DFT results

K₂MgGeSe₄ [I4̄2m] by SCAN (remark: doubtful: it includes the strain energy of another functional's geometry) -> formation energy from the elements -1.11 eV atom⁻¹
Sc₁₂SbAsSe₁₀ [C2/m] by GGA-PBEsol -> formation energy from the elements -1.60 eV atom⁻¹
Cu₈Au [Immm] by r²SCAN -> formation energy from the elements 0.01 eV atom⁻¹
Li₄Ga₄S₄TeSe₃ [P1] by r²SCAN -> formation energy from the elements -1.08 eV atom⁻¹
Cd2Zn2Se3Te [Pm] by r²SCAN -> formation energy from the elements -0.72 eV atom⁻¹
Ta₅TiIn₂ [I4/mmm] by PET-OMAD-S (machine-learned potential) -> formation energy from the elements 0.04 eV atom⁻¹
TaRu₂In [Fm3̄m] by BEEF-vdW -> formation energy from the elements -0.32 eV atom⁻¹
Ti₂MoS₆, two-dimensional crystal by GGA-PBEsol -> formation energy from the elements -1.06 eV atom⁻¹
Sb2S2Te [R-3m], sheet, 1 layer by rev-vdW-DF2 -> formation energy from the elements -0.16 eV atom⁻¹
La₄Ru₄SnGeSi₂ [I4mm] by HSE -> formation energy from the elements -0.82 eV atom⁻¹
Ge₃Te₄ [R3̄m] by HSE (remark: doubtful: it includes the strain energy of another functional's geometry) -> formation energy from the elements -0.01 eV atom⁻¹
ZrNb₂Te₆ [C2/m], two-dimensional crystal, 1L nanosheet by HSE06+D3(BJ) (remark: doubtful: it includes the strain energy of another functional's geometry) -> formation energy from the elements -0.43 eV atom⁻¹
ordered BaSn₀.₅Ge₀.₅ [Amm2] by r²SCAN -> formation energy from the elements -0.77 eV atom⁻¹
ordered PdIn₀.₇₅Al₀.₂₅ [P4/mmm] by r²SCAN -> formation energy from the elements -0.64 eV atom⁻¹
Lu₂W₃O₁₂ (lutetium tungstate) [C2/c] by r²SCAN -> formation energy from the elements -2.83 eV atom⁻¹
ZrSn₂S₂Se₄ [Cm] by vdW-DF2 (remark: doubtful: it includes the strain energy of another functional's geometry) -> formation energy from the elements -0.59 eV atom⁻¹
Ti3Au5 [P4/mmm] by GGA-PBEsol -> formation energy from the elements -0.46 eV atom⁻¹
Zr₄C₂TeSe [P6̄m2] by MACE-MPA-0 (machine-learned potential) -> formation energy from the elements -1.07 eV atom⁻¹
NiAl₂ [Immm] by TM (remark: doubtful: it includes the strain energy of another functional's geometry) -> formation energy from the elements -0.38 eV atom⁻¹
Cd₂GeSe₄ [I4̄2m] by GGA-PBEsol -> formation energy from the elements -0.42 eV atom⁻¹
Nb₂V₃W₃ [Cmmm] by MACE-MPA-0 (machine-learned potential) -> formation energy from the elements -0.02 eV atom⁻¹
MoAsP [P1] by HSE (remark: doubtful: it includes the strain energy of another functional's geometry) -> formation energy from the elements -0.43 eV atom⁻¹
Pt₈Ag [I4/mmm] by GGA-PBEsol -> formation energy from the elements 0.06 eV atom⁻¹
Co₈Pt₃ [C2/m] by r2SCAN+rVV10 (remark: doubtful: it includes the strain energy of another functional's geometry) -> formation energy from the elements -0.08 eV atom⁻¹
Ir₅RhAl₆ [Cmmm] by HSE (remark: doubtful: it includes the strain energy of another functional's geometry) -> formation energy from the elements -1.20 eV atom⁻¹
L12 YPd₃ [Pm3̄m] by HSE (remark: doubtful: it includes the strain energy of another functional's geometry) -> formation energy from the elements -1.08 eV atom⁻¹ [experiment: formation enthalpy -316 kJ/mol (give or take 0.067, by direct synthesis calorimetry)]
Sc₆Sn₂O [Fm3̄m] by GGA-PBEsol -> formation energy from the elements -1.12 eV atom⁻¹
Ti2Cr [I4/mmm] by r2SCAN+rVV10 -> formation energy from the elements 0.16 eV atom⁻¹
K₂SBr₅Cl [I4mm] by GGA-PBEsol -> formation energy from the elements -0.97 eV atom⁻¹
NbWMo₂ [F4̄3m] by MACE-MPA-0 (machine-learned potential) -> formation energy from the elements -0.06 eV atom⁻¹
Au2GaSb [I-42d] by r²SCAN (remark: doubtful: it includes the strain energy of another functional's geometry) -> formation energy from the elements -0.04 eV atom⁻¹
Zr₃Rh₂PdAlIn₂ [Amm2] by GGA-PBEsol -> formation energy from the elements -0.75 eV atom⁻¹